formula	space group	case	functional	remark	result	expt.
BN	-	C substituting for N in a sheet, 6.25% C	PBE	-	ionization potential (IP) 5.52 eV	-
monoclinic SnGe	C2/m	(1 0 0) face, film 16.1 angstroms in thickness	PW91	-	electron work function 4.32 eV	-
monoclinic Ru2PtNi	C2/m	-	PW91	-	density of states N(E) averaged over approximately EF ± 0.2 eV 1.493 states/eV per atom; ⟨vF⟩ 2.963 10⁵ m/s	-
tetragonal MgZnO2	P4/mmm	-	HSE06	-	theoretical electronic band gap 3.43 eV	Mg0.5Zn0.5O (alloy): band gap 4.5 eV (film)
hexagonal SnSSe	P63mc	two-dimensional crystal, 3L	PBE+D3(BJ)	-	theoretical electronic band gap 0.42 eV	SnSSe (alloy, P-3m1): band gap 1.59 eV (nanostructure, diffuse reflectance)
cubic MgZnAl4O8	F-43m	-	PBE+D3(BJ)	doubtful: it includes the strain energy of another functional's geometry	enthalpy of mixing ΔH_mix from the Fd-3m end members MgAl2O4 and ZnAl2O4 -1.675 meV per atom	-
trigonal AgCuAl	P3m1	(11-20) face, film 7.0 angstroms in thickness	RPBE	-	electron work function 4.03 eV	-
3C-metallic silver	-	-	PBE	doubtful	cell length a 4.145 Å; mean nearest-neighbour (NN) spacing 2.931 Å	a = 4.09 Å (fcc)
orthorhombic W2Mo	Fmmm	(0 0 1) face, film 13.4 angstroms in thickness	LDA	-	density of states N(E) averaged over approximately EF ± 0.2 eV 0.634 states/eV per atom	-
monoclinic LiBiCl4	C2/m	two-dimensional crystal, 1 monolayer	r²SCAN+D3(BJ)	doubtful: it includes the strain energy of another functional's geometry	heat of formation -1.42 eV/atom	-
rock-salt titanium(III) nitride	-	(0 0 1) face, film 10.5 angstroms in thickness	PBEsol	-	mean nearest-neighbour (NN) spacing 2.059 Å; extent of the slab's atomic coordinates along the surface normal 8.537 Å; closest atom–atom distance 1.992 Å	-
TiF4	I4/mmm	-	PBE0	-	theoretical electronic band gap 5.68 eV	-
tetragonal Hf3ZrO8	I-42m	-	PBE	-	cell length a 5.087 Å; unit-cell parameter c 10.48 Å	-
BaSrHfTiO6	Pmm2	-	r2SCAN	-	volume per atom 13.4 Å^3/atom	-
monoclinic In2Ga2SSe3	Cm	two-dimensional crystal, 1 monolayer	r²SCAN+D3(BJ)	doubtful	CBM depth below vacuum 4.25 eV	-
rhombohedral Nb4C3	R-3m	B_{C} (site 2 of 2), 1 of 12 replaced	PBEsol	-	density of states N(E) averaged over approximately EF ± 0.4 eV 0.391 states/eV per atom	-